DFT results

compound & space group & system & lab value & method & remark & result \\
\hline
rock-salt ScBi & Fm-3m & (001) surface, 8.9 Å film & - & PET-OMat-S (machine-learned potential) & - & surface energy 0.47 J/m² \\
D03 Mg$_3$Pr & - & - & - & MACE-MPA-0 (machine-learned potential) & not the ground state & incompressibility 39 GPa \\
monoclinic SnSSe & No. 8 & - & - & PBEsol+D3(BJ) & - & average volume per atom 22.9 Å3/atom \\
orthorhombic indium vanadate (InVO$_4$) & No. 63 & $\mathrm{Sn_{In}}$, 25% Sn-doped & - & r²SCAN & doubtful: the moment doesn't fit the electron count, so bands are partly filled on this k-mesh & total spin magnetic moment of the cell 0.787 μB; largest local spin magnetic moment μ$_{spin}$ 0.188 μB \\
monoclinic In$_5$As$_3$Sb$_2$ & No. 8 & - & InAs0.6Sb0.4 (random alloy without CuPt ordering, F-43m): band gap = 0.12 eV (film, 13 K, photoluminescence) & GGA-PBE & - & calculated energy gap 0.00 eV \\
monoclinic SnPtSSe$_3$ & No. 6 & - & - & HSE06 & doubtful: the step to a band edge, which was taken from another method's bands, may not hold here & calculated energy gap 0.41 eV \\
trigonal WMoN$_2$ & No. 156 & - & - & LDA & - & mean density of states in a window of roughly ±0.4 eV centred on E$_F$ 0.412 states/eV per atom \\
Fe4Co & I4/mmm & (001) surface, 21.1 Å film & - & LDA & - & mean density of states in a window of roughly ±0.2 eV centred on E$_F$ 1.108 states/eV per atom; spin polarization near E$_F$ -16.68 %; largest local spin magnetic moment μ$_{spin}$ 2.767 μB \\
rock-salt BaSe & Fm-3m & (110) surface, 6.9 Å film & BaSe (cubic, Fm-3m): ionisation energy = 4.7 eV (298 K, photoelectric threshold) & SCAN & - & IP 3.65 eV \\
Li2GaPTe & P4/mmm & (110) surface, 5.0 Å film & - & GGA-PBE & doubtful: it includes the strain energy of another functional's geometry & surface energy 0.30 J/m² \\
trigonal Ta$_6$CN$_2$ & No. 162 & - & - & r²SCAN & - & unit cell dimension a 5.331 Å; c-axis lattice parameter 4.933 Å; density 15.40 g cm⁻³; avg. NN distance r$_{NN}$ 2.162 Å; average distance between Ta and its 3 nearest neighbours 2.165 Å \\
copper (Cu) & - & - & a = 3.61 Å (cubic) & r²SCAN & - & unit cell dimension a 3.582 Å \\
ZrWS2 & Pmm2 & - & - & GFN1-xTB (tight binding) & doubtful: it relaxed to a cell whose proportions differ from the given one's by over 8% & mean density of states in a window of roughly ±0.4 eV centred on E$_F$ 0.922 states/eV per atom \\
chalcopyrite silver gallium selenide & - & - & band gap = 1.83 eV (chalcopyrite, 300 K) & HSE06@PBE & - & calculated energy gap 1.30 eV \\
cadmium telluride (CdTe) & - & (110) facet, d$_{slab}$ = 9.4 Å & ionisation energy = 5.78 eV ((110) face) & RPBE+D3 & - & IP 5.22 eV \\
pyrochlore-type lanthanum zirconate & - & - & - & PW91 & doubtful & m$_h$* (harmonic average over directions) 0.813 mₑ \\
Fe2SbAsS2 & P-1 & - & - & WC & doubtful & m$_h$* (harmonic average over directions) 1.371 mₑ \\
LiNbO3-type lithium tantalate & - & (11-20) facet, d$_{slab}$ = 7.7 Å & - & GGA-PBEsol & - & electron affinity (EA) 3.94 eV \\
TaSn2SSe5 & - & sheet & - & r²SCAN & - & mean density of states in a window of roughly ±0.4 eV centred on E$_F$ 0.210 states/eV per atom \\
Fe$_2$Co & - & film with its surfaces parallel to the (010) planes, slab thickness ca. 8 Å, Miller indices {110} in the underlying cubic lattice, Ru substitution at the outermost Fe positions & - & GGA-PBE & - & mean density of states in a window of roughly ±0.2 eV centred on E$_F$ 1.254 states/eV per atom; spin polarization near E$_F$ -5.38 %; largest local spin magnetic moment μ$_{spin}$ 2.344 μB \\
orthorhombic Cs$_2$SiCl$_3$F$_3$ & No. 42 & - & - & r2SCAN+rVV10 & - & electron effective mass m* 0.55 mₑ \\
tetragonal YFe$_2$Si$_2$ & No. 139 & (100) facet, d$_{slab}$ = 5.9 Å & - & GGA-PBE & doubtful: it includes the strain energy of another functional's geometry & surface energy 2.37 J/m² \\
monoclinic Mg$_3$ZnGe$_4$O$_{12}$ & No. 5 & - & - & SevenNet-l3i5 (machine-learned potential) & - & average volume per atom 11.4 Å3/atom \\
zinc-blende AlAs & F-43m & (110) surface, 8.1 Å film & AlAs (F-43m): ionisation energy = 6 eV & GGA-PBE & - & IP 5.35 eV \\